| Compound | Space group | System | Functional | Remark | Result | experimental value |
|---|---|---|---|---|---|---|
| Pb₂SSe | - | sheet | revTPSS | doubtful | VBM depth below vacuum 4.5 eV | - |
| IrPd3Si4 | Pm | - | PBE | - | V/N 15 A^3/atom | - |
| FeCoB2 | I-4m2 | +2% uniaxial strain along [100], other dimensions held | PBEsol | - | density of states within about 0.2 eV of the Fermi energy 0.565 states/eV per atom; electron spin polarization in an energy window around EF -46.13 %; highest spin magnetic moment among all atomic sites 1.558 μB; strain energy per atom 4.228 meV per atom; tension-positive uniaxial stress 8.670 GPa | - |
| Re₂SSe₃ | - | sheet | r2SCAN | doubtful | work function φ 4.6 eV | - |
| intermetallic MnPd₄ | #139 | - | PET-OMat-S (machine-learned potential) | - | G_Hill 47.73 GPa; aggregate Young's modulus Y (VRH) 121.0 GPa; C11 149.5 GPa; C12 18.41 GPa; C13 83.32 GPa; C33 138.1 GPa | - |
| In₃GaP₂As₂ | #8 | +1% [010] uniaxial strain | PBEsol | - | theoretical minimum direct band gap 0.198 eV | - |
| PtPd2NiSi4 | Pm | -0.75% biaxial strain in the (001) plane | PBEsol | - | largest Si–ligand distance in the first coordination shell 2.822 Å; strain along the (001) plane normal 0.812 % | - |
| scandium aluminum nitride Sc₄AlN₅ | #166 | - | LDA | - | formation energy per atom -2.1 eV per atom | - |
| cadmium fluoride CdF₂ | #60 | - | PBE | - | static relative permittivity 8 | CdF2 (fluorite, Fm-3m): static permittivity = 8.33 (298 K) |
| intermetallic MoTiIrAl₆ | #3 | pressurized to 7.5 GPa | LDA | - | density of states within about 0.2 eV of the Fermi energy 0.538 states/eV per atom | - |
| CdZn2S3 | I-4m2 | -1% biaxial strain in the (001) plane | PET-OMat-S (machine-learned potential) | - | strain energy per atom 1.034 meV per atom; average of the two in-plane principal stresses (tension taken as positive) -0.760 GPa | - |
| WTeMo₂O₁₂ | #8 | -1.5% (001) biaxial strain, out-of-plane dimension fixed | HSE06@PBE | - | theoretical minimum direct band gap 2.764 eV | - |
| TlGaSSe | #156 | - | r2SCAN+rVV10 | doubtful: it includes the strain energy of another functional's geometry | formation energy per atom -0.4 eV per atom | - |
| indium gallium aluminum oxide InGa₂AlO₆ | #8 | [001], [010] shear strain component = +1.5% | PBE | - | effective mass of electrons 0.25 m0 | - |
| Cd₂Zn₃S₃Se₂ | #160 | -1.5% [0001] uniaxial strain | Stillinger-Weber (force field) | - | V/N 23 A^3/atom | - |
| manganese cobalt sulfide Mn₃Co₃S₈ | #166 | - | PBE | - | a 6.724 Å; c lattice constant 16.63 Å; ρ 4.576 g/cm3; avg. NN distance rNN 2.202 Å; shortest Mn–neighbor distance in the first coordination shell 2.345 Å; largest Mn–ligand distance in the first coordination shell 2.354 Å | - |
| zirconium niobium silicide ZrNbSi₂ | #47 | - | vdW-DF-cx | - | avg. Fermi velocity vF 5.204 10⁵ m/s | - |
| PbGeC₂ | #115 | uniaxial ε_[110] = +2%, ε⊥ = 0 | PBE+D3 | without LO-TO splitting | maximum zone-center phonon frequency (no LO-TO splitting) 601 1/cm | - |
| defect chalcopyrite HgAl₂S₄ | - | fixed HgGa₂S₄ cell | PBEsol | - | effective mass of electrons 0.24 m0 | - |
| lithium cobalt nickel oxide Li₃Co₂NiO₆ | #12 | (001) plane strained biaxially by -1.6% | PBEsol | - | a 12.28 Å; unit-cell parameter b 2.763 Å; c lattice constant 5.711 Å; ρ 5.147 g/cm3; avg. NN distance rNN 1.922 Å; shortest Li–neighbor distance in the first coordination shell 1.977 Å | - |
| Li4YTaO6 | C2 | +1.6% uniaxial strain along [100] | r2SCAN | - | theoretical band gap 4.6 eV | - |
| rock-salt ZnO | Fm-3m | +0.5% biaxial strain in the (001) plane | rigid-ion Morse (force field) | - | V/N 9 A^3/atom | unstrained ZnO (P63mc): volume = 11.90 Å³/atom (293 K, diffraction) |
| iron nickel boride FeNiB₂ | #38 | - | LDA | - | magnetization M 0.2 μB per atom | - |
| thallium bismuth sulfide TlBiS₂ | #166 | (0001) plane strained biaxially by +1.5% | WC | - | V/N 26 A^3/atom | unstrained TlBiS2 (R-3m): volume = 26.59 Å³/atom (295 K, diffraction) |